DFT results

Compound & Symmetry & System & Theory & Remark & Result & observed \\
\hline
δ-lithium aluminum oxide & - & - & B1WC & - & calculated max. energy gap near E$_F$ 7.848 eV; calculated energy of the lowest unoccupied state relative to the highest occupied state 7.848 eV & - \\
Ca$_3$OSi & Imma & - & DFT (r2SCAN) & - & calculated max. energy gap near E$_F$ 0.296 eV; calculated energy of the lowest unoccupied state relative to the highest occupied state 0.296 eV & band gap 0.87 eV (powder, diffuse reflectance) \\
Al$_8$AsP$_7$ & Amm2 & - & MN15 & - & calculated max. energy gap near E$_F$ 3.351 eV; calculated energy of the lowest unoccupied state relative to the highest occupied state 3.351 eV & - \\
Ba$_2$MnTe$_3$ & Pnma & - & vdW-DF2 & not the ground state & calculated max. energy gap near E$_F$ 0.657 eV; calculated energy of the lowest unoccupied state relative to the highest occupied state 0.657 eV & - \\
CsH$_5$O$_8$P$_2$ & P$\bar{1}$ & neutral oxygen monovacancy (V$_{O}$) (site 7 of 8), 32 atoms/cell & r2SCAN-L & - & calculated max. energy gap near E$_F$ 5.914 eV; calculated energy of the lowest unoccupied state relative to the highest occupied state 5.914 eV & - \\
α-strontium metasilicate & C2/c & - & DD-RSH-CAM & - & calculated max. energy gap near E$_F$ 8.993 eV; calculated energy of the lowest unoccupied state relative to the highest occupied state 8.993 eV & - \\
SrCaZnAs2 & Cmc21 & - & r2SCAN+SOC & - & calculated max. energy gap near E$_F$ 1.026 eV; calculated energy of the lowest unoccupied state relative to the highest occupied state 1.026 eV & - \\
GePdS$_3$ & - & gold incorporated on the palladium sublattice (Au$_{Pd}$) in a sheet, on 1 of 4 sublattice sites & HSE03 & doubtful & calculated max. energy gap near E$_F$ 0.672 eV; total magnetization of the cell 0.000 μ_B; largest atomic spin magnetic moment 0.000 μ_B & - \\